First-principles data

Crystal & Space group & Case & Theory & Result & experiment \\
\hline
HfPtSe$_{4}$ & - & 2D slab & DFT (PBEsol) & ionization potential 5.07 eV & - \\
Mn$_{3}$SnC & Pm-3m, No. 221 & - & DFT (PBEsol) & net magnetic moment 0.60 μB per atom & saturation moment per atom = 0.234 μB (cubic antiperovskite, powder, 5 K, SQUID magnetization) \\